Calculated properties

Within rev-vdW-DF2, δ-GaSe (P63mc) is found to have a calculated band gap of 0.7 eV. In experiments on GaSe (P63mc), the band gap is 3.5 eV (film, 1 layer, 77 K, scanning tunnelling spectroscopy).
Within PBE0@PBE, a freestanding sheet of GeP (C2/m) (1L) is found to have a calculated band gap of 3.0 eV. Experiment gives bulk GeP (C2/m) a band gap of 0.9 eV.
Within HSE06@PBE, zircon-type BTaO4 is found to have a calculated band gap of 5.4 eV.
a (1 0 0)-oriented Co2HfSi2 surface (I4/mmm) (3.7 Å thick) was studied in RPBE, where its calculated band gap equals 0.0 eV.
Within HSE06 hybrid DFT, a (11-20)-oriented ordered SnS0.5Se0.5 surface (R-3m) (4.1 Å thick) is found to have a calculated band gap of 1.8 eV.
Within MS2, a freestanding sheet of ordered In0.5Ga0.5Se (R3m) (1L) is found to have a calculated band gap of 2.0 eV.
Within DFT (PBEsol), L10 AgSbTe2 is found to have a calculated band gap of 0.0 eV. As measured, AgSbTe2 (alloy, Fm-3m) has a band gap of 0.3 eV (optical reflectance).
a (1 0 0)-oriented BaFe2PAs surface (I4mm) (7.7 Å thick) was studied in DFT (PBEsol) (remark: doubtful), where its calculated band gap equals 0.0 eV.
monoclinic Ga2O3 was studied in PBE+D3(BJ), where its calculated band gap equals 1.9 eV. Measurements on it find a band gap of 4.9 eV (bulk).
CsRbCd2Br6 (Fm-3m) was studied in HSE06@PBE, where its calculated band gap equals 1.8 eV.
Within mBJ, BAlPSb (R3m) is found to have a calculated band gap of 1.3 eV.
a (1 1 0)-oriented body-centered cubic Au surface (4.7 Å thick) was studied in PW91, where its calculated band gap equals 0.0 eV. In the lab, bulk Au (Fm-3m) shows a band gap of 0 eV (a metal, no gap).
a (1 1 0)-oriented Pb2OFCl surface (Cmme) (10.6 Å thick) was studied in DFT (PBE), where its calculated band gap equals 2.7 eV.
Within PBE0@PBE, a (1 1 1)-oriented Cs2TeI6 surface (Fm-3m) (20.1 Å thick) is found to have a calculated band gap of 2.7 eV. Measurements on bulk Cs2TeI6 (Fm-3m) find a band gap of 1.5 eV (powder, 300 K, UV-vis absorption).
Within HSE06+D3(BJ), a sheet of InTe (P-6m2) (1 layer) is found to have a calculated band gap of 2.3 eV. Experimentally, InTe (P63/mmc) has a band gap of 1.8 eV (film, 2 layers, scanning tunnelling spectroscopy).
Within HSE06 hybrid DFT, a (1 1 0)-oriented zinc-blende CdS surface (F-43m) (10.3 Å thick) is found to have a calculated band gap of 2.6 eV. In experiments on bulk CdS (cubic, F-43m), the band gap is 2.5 eV (direct).
A freestanding sheet of ordered Sb2Se1.5S1.5 (Pmn21) (2-layer) was studied in HSE06@PBE, where its calculated band gap equals 1.4 eV. When Sb2Se1.5S1.5 (alloy, Pnma) is measured, the band gap is 1.33 eV (nanostructure, optical absorption).
a (0 1 0)-oriented YInScAlN4 surface (Cm) (8.8 Å thick) was studied in HSEsol, where its calculated band gap equals 2.2 eV.
A (1 0 0)-oriented surface of scrutinyite (PbO2) (7.6 Å thick) was studied in HSE06 hybrid DFT, where its calculated band gap equals 1.3 eV. In the lab, bulk PbO2 (β, P42/mnm) shows an optical gap of 1.7 eV.
GeSiN2O (Cc) was studied in HSE06@PBE, where its calculated band gap equals 5.5 eV.
Within r2SCAN+rVV10, NiIr2Si6 (Immm) is found to have a calculated band gap of 0.0 eV.
Cd2ZnTe3 (P3m1) was studied in DFT-LDA, where its calculated band gap equals 0.4 eV.
Within DFT (PBE), a (1 0 0)-oriented TiTa2Nb2N5 surface (C2/m) (10.4 Å thick) is found to have a calculated band gap of 0.0 eV.
hexagonal Na3P (P63/mmc) was studied in HSE03, where its calculated band gap equals 0.9 eV.